1. rhombohedral TiCrC$_{2}$ (R$\bar{3}$m): GGA-PBEsol (remark: without LO-TO splitting) highest optical phonon frequency at Γ 732 cm-1
2. zinc-blende GaAs (F$\bar{4}$3m): PBE0 theoretical energy gap 1.93 eV; vs experiment: band gap 1.42 eV (zincblende, 300 K, spectroscopic ellipsometry)
3. hexagonal BN (P$\bar{6}$m2), +3% equibiaxial strain in (0001): GFN1-xTB (tight binding) theoretical energy gap 3.74 eV; vs experiment: unstrained BN (P-6m2): optical gap 6.04 eV (deep-UV cryogenic micro-photoluminescence of the exciton)
4. tetragonal ordered AlP$_{0.5}$Sb$_{0.5}$ (P$\bar{4}$m2), -1.2% uniaxial strain parallel to [110]: DFT-LDA atomic volume 23.8 Å3/atom
5. β-Sn, -0.8% equibiaxial strain in (001): r2SCAN meta-GGA ab-plane ρ × λ 8.297 10⁻¹⁶ Ω m², ρ$_{0}$ × λ (∥ c) 9.499 10⁻¹⁶ Ω m²
6. trigonal LiMg$_{2}$Ag$_{3}$ (P$\bar{3}$m1): GGA-PBEsol D$_{calc}$ 6.194 g/cm³, mean nearest-neighbor separation 2.777 Å, cell length a 4.569 Å, c-axis lattice parameter 5.621 Å, mean separation ⟨d⟩ between magnesium and its 8 closest neighbors 2.806 Å, mean separation ⟨d⟩ between lithium and its 8 closest neighbors 2.795 Å
7. tetragonal Ni$_{2}$Si (I4/mmm): GGA-PBEsol (remark: without LO-TO splitting) highest optical phonon frequency at Γ 416 cm-1
8. Au (Im-3m): GGA-PBEsol atomic volume 17.0 Å3/atom; vs experiment: Au (Fm-3m): volume 16.96 Å³/atom (diffraction)
9. L21 ZrAu$_{2}$In: GGA-PBEsol Poisson's ratio ν$_{H}$ in the Hill approximation 0.397
10. cubic LaPb$_{3}$ (Pm$\bar{3}$m): GGA-PBEsol density of electronic states g(E) within roughly 0.2 eV on either side of the Fermi level 0.667 states/eV per atom, shear modulus (VRH average) 23.99 GPa, VRH Young's modulus 62.86 GPa, single-crystal elastic constant C11 76.24 GPa, single-crystal elastic constant C12 44.66 GPa, single-crystal elastic constant C44 31.75 GPa
11. tetragonal Cu$_{2}$RhPt (P4mm): PET-MAD-S 1.6 (machine-learned potential) single-crystal elastic constant C44 111.8 GPa, Poisson's ratio ν$_{H}$ in the Hill approximation 0.305, longitudinal sound velocity v$_{l}$ (polycrystalline) 4.742 km/s, speed of sound (shear waves, polycrystal) 2.513 km/s, Debye temperature derived from elastic moduli 354.5 K
12. In2AlN3 (P-3m1), +3% shear strain between [0001] and [11-20]: PET-OMAD-S+D3(BJ) (machine-learned potential) strain energy per atom 3.756 meV atom⁻¹, shearing stress 3.644 GPa
13. LiRhIn2 (Fm-3m): GGA-PBEsol density of electronic states g(E) within roughly 0.2 eV on either side of the Fermi level 0.365 states/eV per atom, Fermi velocity averaged over the Fermi surface 9.097 10⁵ m/s, shear modulus (VRH average) 42.36 GPa, VRH Young's modulus 112.0 GPa, single-crystal elastic constant C11 129.9 GPa, single-crystal elastic constant C12 92.39 GPa
14. sinoite (Si$_{2}$N$_{2}$O), under an applied pressure of 12 GPa: GGA-PBEsol theoretical energy gap 5.49 eV
15. Sc2C (P-3m1), on the lattice of Ta2C: r2SCAN+rVV10 theoretical energy gap 0.00 eV
16. antifluorite Li2Se (Fm-3m), +1% biaxial strain in the (001) plane: GW (G0W0 from PBEsol) theoretical smallest direct gap 4.928 eV